Within r2SCAN, In$_2$Al in P4/mmm is found to have a density of 5.952 g/cm³, a mean distance to the nearest neighbour of 3.023 Å, a lattice constant a of 3.161 Å, a lattice constant c of 7.164 Å and a mean distance from the In site to its 9 nearest neighbours of 3.096 Å. Within PBEsol, CdMg3Te4 in Pmm2 is found to have a theoretical smallest direct gap of 1.836 eV. Experiment gives CdMg3Te4 (alloy, F-43m) a band gap of 2.8 eV (film).